| formula | space group | case | theory | remark | calculated band gap [eV] | measured |
|---|---|---|---|---|---|---|
| ZnCdI3Br | P1, triclinic | - | HSE06+D3(BJ) | - | 3.75 | - |
| ScFrS2 | P63/mmc, hexagonal | at the lattice parameters of FrScSe2 | HSE06 | - | 2.74 | - |
| AlB2P3 | P3m1, trigonal | +1.5% [0001] uniaxial strain, lateral dimensions fixed | HSE06 | - | 0.71 | - |
| NiTiZrSi3 | Amm2, orthorhombic | - | r²SCAN | - | 0.00 | - |
| InBa3O | Pm-3m, cubic | biaxially strained by +3% in the (001) plane | BLYP | - | 0.00 | - |
| Rh3CuAl2 | P4/mmm | - | HSEsol+SOC | - | 0.00 | - |
| w-boron nitride | P63mc, hexagonal | biaxially strained by -0.5% in the (11-20) plane | revM11 | - | 11.92 | unstrained BN (hexagonal, P63/mmc): band gap = 6.0 eV |
| Lu2PdAg | P4/mmm | on the lattice of Y2PdAg | WC+SOC | - | 0.00 | - |
| AgAuAl2O4 | P-6m2 | +2% uniaxial strain along [0001] | r2SCAN+D3(BJ) | - | 0.61 | - |
| Al5GaP5As | Cm, monoclinic | - | mBJ | - | 2.28 | - |
| CV2 | P-3m1, trigonal | +1.2% axial strain in the [11-20] direction | HSE06 | - | 0.00 | unstrained VC0.5 (alloy, orthorhombic, Pbcn): band gap = 0 eV (a metal, no gap) |
| NbTaGe2Si2 | C2/m, monoclinic | - | HSE06 | - | 0.00 | - |
| Ti2Se | P63/mmc | on the lattice of Zr2Se | r2SCAN+SOC | - | 0.00 | - |
| VTa2 | P4/nmm, tetragonal | at the lattice parameters of Ta2Mo | HSE06 | - | 0.00 | - |
| SrFe2O6 | P-31m | - | HSE06 | not the ground state | 2.31 | - |
| PtPd2MnO6 | Cmmm, orthorhombic | biaxially strained by -0.75% in the (001) plane | PBEsol+SOC | - | 0.00 | - |
| CN | Pnnm, orthorhombic | +0.5% axial strain in the [010] direction | B3LYP | - | 5.75 | - |
| Cd4Mg2S5Se | Pmm2, orthorhombic | - | HSE06 | - | 1.46 | - |
| GaScIn2N4 | Cm | +2% biaxial strain in the (100) plane, other dimensions held | DD-r2SCANH | - | 2.02 | - |
| In3Ni2 | Immm | - | HSE06 | - | 0.00 | - |
| Co3Fe2Mn | P4/mmm, tetragonal | - | r²SCAN | - | 0.00 | - |
| GaGe2Sb | I-42d, tetragonal | at p = 1.5 GPa | r²SCAN | doubtful: the gap is so narrow that the bands may be crossed or inverted | 0.14 | - |
| YNi2In | P63/mmc | - | r²SCAN | - | 0.00 | - |
| Nb2Ta3HfC6 | P3m1, trigonal | - | optB88-vdW | - | 0.00 | - |
| BiYS2Se | P2/m, monoclinic | - | HISS+SOC | - | 1.69 | - |
| Ca2RbCl5 | Immm, orthorhombic | at p = 1.5 GPa | HSE06 | - | 6.24 | - |
| α′-InAg3 | - | +1% [111] uniaxial strain, lateral dimensions fixed | AM05 | - | 0.00 | - |
| ZnGa2STe2Se | P1 | -1.6% biaxial strain in the (100) plane | r2SCAN0 | - | 2.64 | - |
| L12 Rh3Zr | Pm-3m, cubic | - | PBEsol | - | 0.00 | - |
| GaInSe2I2 | Cm, monoclinic | biaxially strained by +0.75% in the (010) plane | HSE06+D3(BJ) | - | 2.02 | - |
| tetradymite-type Sb2SeTe2 | - | at p = 4 GPa | HSE12s | - | 0.00 | Sb2SeTe2 (R-3m) at ambient pressure: band gap = 0.34 eV (296 K, optical transmission) |
| In2Ga2As2PSb | P2, monoclinic | - | TPSSh | doubtful: the run may have ended in a false, metastable or unconverged electronic or spin state | 0.15 | - |